| Compound | Space group | Case | Theory | Remark | Volume [Å³ per atom] | measured |
|---|---|---|---|---|---|---|
| Bi$_{4}$AsO$_{4}$I | C2/m, no. 12 | ε_[001] = -0.75%, uniaxial | GGA-PBEsol | - | 19.5 | - |
| W$_{2}$Re$_{2}$Se$_{7}$Te | Pm, no. 6 | - | PBE+D3(BJ) | - | 20.4 | - |
| Ir$_{3}$Ge$_{7}$ | Im-3m, no. 229 | ε_[001] = +0.5%, uniaxial | r2SCAN meta-GGA | - | 16.6 | - |
| simple cubic antimony | - | - | PBE+D3(BJ) | - | 28.7 | volume = 31.55 Å³/atom (diffraction) |
| In$_{3}$Au$_{2}$CuSn$_{6}$ | P-3m1, no. 164 | - | GGA-PBE | - | 26.6 | - |
| GaIn$_{2}$As$_{3}$ | Cmcm, no. 63 | pressurized to 2 GPa | PET-OMat-S (machine-learned potential) | doubtful: it relaxed to a cell whose proportions differ from the given one's by over 8% | 25.7 | - |
| CsGaS$_{2}$-mC16 | C2/c, no. 15 | (001) biaxial strain, ε = -1.2% | PET-OMAD-S (machine-learned potential) | - | 29.6 | unstrained CsGaS2 (C2/c): volume = 30.83 Å³/atom (diffraction) |
| CoNiSi$_{4}$ | R-3m, no. 166 | ε_[11-20] = -0.75%, uniaxial | MACE-MPA-0 (machine-learned potential) | - | 13.1 | - |
| TiZrO4 | Cmmm | - | PW91 | - | 11.9 | - |
| tetragonal lead titanate | - | (110) biaxial strain, ε = +2% | PET-MAD-S 1.6 (machine-learned potential) | - | 13.5 | unstrained PbTiO3 (P4mm): volume = 12.62 Å³/atom (298 K, diffraction) |
| Ga$_{8}$Se$_{7}$S | P3m1, no. 156 | (0001) biaxial strain, ε = -1% | PBE+D3(BJ) | - | 23.7 | - |
| SiGeO$_{4}$ | P1, no. 1 | pressurized to 4 GPa | GGA-PBEsol | - | 13.8 | - |
| In2AlAs3 | I-4m2 | - | r2SCAN meta-GGA | - | 26.5 | - |
| Au$_{2}$ZnSiS$_{4}$ | I-42m, no. 121 | pressurized to 4 GPa | GGA-PBEsol | - | 19.1 | - |
| ZnSc$_{2}$SiO$_{6}$ | I4/m, no. 87 | pressurized to 8 GPa | DFT-LDA | - | 9.0 | - |
| CsPbSnI5 | Fmmm | +1% uniaxial strain along [010] | revPBE+D3(BJ) | - | 40.6 | - |
| VMnAlC | P3m1, no. 156 | P3m1 site ordering, fraction of unlike pairs = 17% | GGA-PBE | - | 11.6 | - |
| 2H-copper gallium oxide | P6$_{3}$/mmc, no. 194 | (0001) biaxial strain, ε = -1.5% | PET-OMAD-S (machine-learned potential) | - | 10.7 | unstrained CuGaO2 (R-3m): volume = 11.32 Å³/atom (diffraction) |
| hafnium oxide (HfO$_{2}$) | I4$_{1}$/amd, no. 141 | - | GGA-PBEsol | - | 29.7 | HfO2 (P21/c): volume = 11.53 Å³/atom (diffraction) |
| GeSi$_{4}$ | R-3m, no. 166 | - | PET-OMat-S (machine-learned potential) | - | 21.0 | - |
| CdSn$_{2}$ZnO$_{4}$ | Imm2, no. 44 | pressurized to 3 GPa | r²SCAN+D3(BJ) | - | 15.3 | - |
| AlB$_{3}$N$_{4}$ | P-6m2, no. 187 | - | PBE+D3(BJ) | - | 10.3 | - |
| defect chalcopyrite CdGa2Se4 | I-4 | - | PET-OMAD-S (machine-learned potential) | - | 25.3 | volume = 25.28 Å³/atom (diffraction) |
| BiYO$_{2}$Te | I4mm, no. 107 | ε_[100] = +0.8%, uniaxial | PET-OMat-S+D3(BJ) (machine-learned potential) | - | 19.5 | - |